First-principles data

Compound & Symmetry & Case & Method & Remark & Calculated band gap [eV] & lab value \\
\hline
CdZnMg$_2$Se$_4$ & Cm & (010)-plane biaxial strain: +2% & DFT (LDA) & - & 1.16 & - \\
Sr2RuCdO6 & C2/m & - & hybrid DFT (HSE06) & doubtful & 0.68 & - \\
Si4Se5SO2 & C2 & - & GW (G0W0 from r2SCAN) & - & 4.23 & - \\
SnCu$_4$ & I4/m & (001)-plane biaxial strain: -0.8% & hybrid DFT (HSE06) & - & 0.00 & - \\
GaClBr$_2$ & P1 & lattice parameters set to InClBr$_2$ values & rVV10 & - & 1.80 & - \\
SnZnO$_3$ & R32 & - & hybrid DFT (HSE06) & - & 3.02 & SnZnO3 (R-3): optical gap 3.7 eV (at an unstated temperature, by optical absorption) \\
TaTe4 & P4/mcc & +1.12% shear strain between [110] and [001] & optB88-vdW & - & 0.00 & unstrained TaTe4 (P4/mcc): band gap 0 eV (metallic, no gap) \\
RbLiMgS2 & I-4m2 & - & CAM-B3LYP & - & 7.25 & - \\
AlInTe$_3$ & P2$_1$/m & - & HSE06+D3 & - & 1.14 & - \\
YAg2Zn2 & I4/mmm & +2.4% biaxial strain in the (110) plane & hybrid DFT (HSE06) & - & 0.00 & - \\
Zn$_2$SrP$_2$ & P-3m1 & - & HSE06@PBE & - & 1.51 & band gap 1.7 eV (powder, diffuse reflectance) \\
TaBiSrBaO$_6$ & Cm & - & HLE17 & - & 3.00 & - \\